First-principles data

HSE06 run on Nb3C2 (P4/mbm) finished: average volume per atom = 11.9 A^3/atom
PBEsol run on Ba₃Pd₃Zn₃CdSi₂ (Cm) finished: average volume per atom = 23.8 A^3/atom
HSE06 run on Rh₂Al₃ (I4/mmm) finished: average volume per atom = 13.6 A^3/atom
PET-OMAD-S (machine-learned potential) run on Nb3Ga (Pmmn) finished: average volume per atom = 17.0 A^3/atom; vs experimental value: Nb3Ga (Pm-3n): volume = 17.21 Å³/atom (diffraction)
PBEsol run on zinc-blende MgSe (F-43m), -0.75% biaxial strain in the (110) plane finished: average volume per atom = 25.9 A^3/atom
rev-vdW-DF2 run on Sr₄PbSe₅ (I4/m) finished: average volume per atom = 30.9 A^3/atom
r2SCAN+rVV10 run on ordered Zn₀.₂Cd₀.₈S₀.₄Se₀.₆ (R3m), +2% (0001) biaxial strain finished: average volume per atom = 26.4 A^3/atom
r2SCAN+rVV10 run on tetragonal copper nitroprusside (FeCuC₅N₆O), +2.4% (001) biaxial strain finished: average volume per atom = 20.2 A^3/atom